Calculated properties

Task: estimate the r²SCAN+D3(BJ) result for HfZr2S5Te in P1.
Answer: calculated band gap 0.95 eV

Q: What does LDA (VWN) give for Ta5Nb3Mn4In4 in I4mm?
A: The calculated band gap is 0.00 eV.

Task: estimate the SCAN result for MgMnF6 in P312.
Answer: formation enthalpy -3.11 eV/atom

Q: What does DFT (PBEsol) give for MgZr3Ir2NiGa2 in Amm2?
A: The bulk modulus B is 151 GPa.

Task: estimate the DFT-LDA result for Cu3Se2 in R32 (at p = 12 GPa).
Answer: mean density of states in a window of roughly ±0.2 eV centred on E_F 0.773 states/eV per atom

Q: What does r2SCAN meta-GGA give for MgZn3S3Te in R3m?
A: The electron band mass is 0.18 mₑ.

Task: estimate the r2SCAN meta-GGA result for LuCoGaO4 in Cm (at p = 12 GPa).
Answer: average volume per atom 11.2 Å³ per atom

Task: estimate the PET-OMAD-S (machine-learned potential) result for Zn3Hg5S8 in Pm.
Answer: formation enthalpy -0.41 eV/atom

Q: What does DFT (PBEsol) give for Y2FeNiGe4 in Amm2?
A: The lowest optical phonon frequency at Γ (imaginary shown as negative) is 43.70 cm-1.

Q: What does BEEF-vdW give for BaRu2Ge2 in Fddd (at p = 4.5 GPa)?
A: The average volume per atom is 21.2 Å³ per atom.

Q: What does PET-OMat-S (machine-learned potential) give for PtAu2AgIn2 in R3m?
A: The lowest optical phonon frequency at Γ (imaginary shown as negative) is 51.90 cm-1.

Task: estimate the AM05 result for VPd3 in Pm-3m (+0.5% isotropic strain within the (001) plane).
Answer: average volume per atom 14.1 Å³ per atom
In experiments on unstrained VPd3 (I4/mmm), the volume is 14.34 Å³/atom (diffraction).